First-principles data

[PET-OMat-S (machine-learned potential)] GaIn4As3P2 [R3m], at 2 GPa (remark: without LO-TO splitting): top zone-centre optical mode = 322 1/cm
[GFN1-xTB (tight binding)] B3N2As [P3m1], at 4 GPa: volume = 8.2 Å³ per atom
[PBEsol] SnHg2TeSSe [P2_1] (remark: doubtful): volume = 30.1 Å³ per atom
[PET-MAD-S 1.6 (machine-learned potential)] KAgCaSeS [P-1]: formation energy = -1.32 eV atom⁻¹
[r²SCAN] Sc2AgGa3 [P3m1], on the lattice of Sc2CuGa3: electronic density of states near the Fermi level (within about 0.2 eV) = 0.249 states/eV per atom
[r2SCAN+D3(BJ)] HfGe3S2Se6 [Pm]: lowest optical-branch frequency at the BZ center (negative for an imaginary mode) = 20.02 1/cm
[r²SCAN] V5Au [Cmmm]: electronic density of states near the Fermi level (within about 0.2 eV) = 0.874 states/eV per atom, Drude ħω_p (rms average over x, y and z) = 3.771 eV, (ρλ)_avg over directions = 11.49 10⁻¹⁶ Ω m²
[PBEsol] Ba2SbZnN [P4/mmm]: B0 = 45 GPa
[r²SCAN] Rb2TeO2F4 [I4/m] (remark: without LO-TO splitting): top zone-centre optical mode = 832 1/cm
[r2SCAN+SOC] RuRhAu2 [I-4m2]: electronic density of states near the Fermi level (within about 0.2 eV) = 1.330 states/eV per atom
[PET-OMAD-S (machine-learned potential)] ZrV2N [P4/nmm]: B0 = 201 GPa
[PBEsol] SrAg2GaSi [C2] (remark: doubtful: it relaxed to a cell whose proportions differ from the given one's by over 8%): volume = 20.7 Å³ per atom
[HSE06] Li2BeSiTe4 [I-4]: computed minimum direct band gap = 2.675 eV, directional harmonic mean hole mass ⟨1/mh*⟩⁻¹ = 0.368 m_e
[HSE06] AgGaSe2 [P4_2/m]: computed bandgap = 3.21 eV [measured: AgGaSe2 (I-42d): band gap 1.76 eV (powder, room-temperature reflectance)]
[CAM-B3LYP] In3Ga5P2As6 [R3m], +1.6% biaxial strain in the (0001) plane: computed minimum direct band gap = 2.809 eV, strain energy = 6.125 meV per atom, mean in-plane stress (negative in compression) = 2.471 GPa
[r²SCAN] LaIr2Zn2 [I4/mmm]: formation energy = -0.45 eV atom⁻¹
[EAM (force field)] CoNi3 [R-3m], +1.6% biaxial strain in the (0001) plane: volume = 11.3 Å³ per atom
[SCAN] TiGeSi [C2/m], on the lattice of MoGeSi: electronic density of states near the Fermi level (within about 0.2 eV) = 0.785 states/eV per atom
[WC] Hg2SiSe4 [I-4]: computed bandgap = 0.72 eV
[r²SCAN] Ra2SrS3 [Immm] (remark: without LO-TO splitting): top zone-centre optical mode = 212 1/cm
[PBEsol] Mn2PtPd [P4/mmm] (remark: not the ground state): lowest optical-branch frequency at the BZ center (negative for an imaginary mode) = 114.0 1/cm
[evGW@r2SCAN] CsSnH [Ama2], +2.25% shear strain between [010] and [100]: computed bandgap = 1.72 eV
[PBEsol] moissanite-6H (SiC), at 5 GPa: volume = 10.1 Å³ per atom [measured: SiC (6-layer polytype, P63mc) at ambient pressure: volume 10.36 Å³/atom (diffraction)]
[PET-OMat-S (machine-learned potential)] Cs2GaCl5 [I4mm]: volume = 36.8 Å³ per atom